Simulation summary

PET-MAD-S 1.6 (machine-learned potential) gives GeBiSbS4 (I-4m2) a volume per atom of 24 Å3/atom.
PET-OMAD-S (machine-learned potential) gives HfSi₂O₆ (No. 5) (+1.6% biaxial strain in the (001) plane) a volume per atom of 16 Å3/atom.
PET-OMAD-S+D3(BJ) (machine-learned potential) predicts that CuP2 (P21/c) (+0.8% uniaxial strain along [010]) has a volume per atom of 15 Å3/atom. Measurements on unstrained CuP2 (P21/c) find a volume of 16.14 Å³/atom (diffraction).
PBE+D3(BJ) gives HfZr3S2Se6 (Pm) a volume per atom of 24 Å3/atom.
PBE+D3(BJ) gives ordered ReSe₁.₅Te₀.₅ (No. 156) a volume per atom of 20 Å3/atom.
GGA-PBEsol predicts that ordered Ga₀.₇₅Al₀.₂₅N (No. 6) (Pm order with 42% unlike pairs) has a volume per atom of 11 Å3/atom.
GGA-PBE gives ordered Ge₀.₅Si₀.₅O₂ (No. 65) a volume per atom of 9 Å3/atom.
GGA-PBEsol predicts that Li₂CoMn₃O₈ (No. 160) (-0.5% biaxial strain in the (0001) plane) has a volume per atom of 9 Å3/atom.
rigid-ion Morse (force field) predicts that Sr₂TiSnO₆ (No. 225) (-2% biaxial strain in the (001) plane) has a volume per atom of 12 Å3/atom.
GGA-PBE predicts that PtPdGeSi (Pmn21) (-1% uniaxial strain along [001]) has a volume per atom of 16 Å3/atom.
GGA-PBEsol predicts that TaNbC (No. 156) (-1% uniaxial strain along [1-100]) has a volume per atom of 14 Å3/atom.
PET-OMat-S (machine-learned potential) gives TiGeSi (F222) (+3% uniaxial strain along [001]) a volume per atom of 15 Å3/atom.
GGA-PBEsol gives cubic KMnF₃ (+1% biaxial strain in the (001) plane) a volume per atom of 15 Å3/atom. In experiments on unstrained KMnF3 (Pm-3m), the volume is 14.70 Å³/atom (298 K, diffraction).
rigid-ion Morse (force field) predicts that CaZnO2 (R3m) has a volume per atom of 15 Å3/atom.
GGA-PBE gives HfZrCN (Cm) a volume per atom of 12 Å3/atom.
DFT-LDA gives Cr2MoN3 (Immm) a volume per atom of 9 Å3/atom.
PET-OMat-S+D3(BJ) (machine-learned potential) predicts that ordered GaSe₀.₅S₀.₅ (No. 187) has a volume per atom of 23 Å3/atom.
MACE-MPA-0 (machine-learned potential) gives CdZnSSe (Pmc21) (-1.2% uniaxial strain along [010]) a volume per atom of 25 Å3/atom.
GGA-PBE gives Nb₃WO₈ (No. 12) (+0.75% uniaxial strain along [010]) a volume per atom of 12 Å3/atom.
r²SCAN predicts that cubic PbHfO₃ (No. 221) has a volume per atom of 14 Å3/atom. Experiment gives PbHfO3 (Pbam) a volume of 14.12 Å³/atom (diffraction).
GGA-PBEsol gives In₆AsSb₅ (No. 156) (+2% biaxial strain in the (0001) plane) a volume per atom of 34 Å3/atom.
PET-OMat-S (machine-learned potential) gives Ni₂PdIn₃ (No. 65) a volume per atom of 19 Å3/atom.
PBE+D3(BJ) predicts that NiPS₃ (No. 12) (+2% uniaxial strain along [100]) (remark: not the ground state) has a volume per atom of 18 Å3/atom.
PET-MAD-S 1.6 (machine-learned potential) predicts that Pd₂In (No. 194) has a volume per atom of 17 Å3/atom.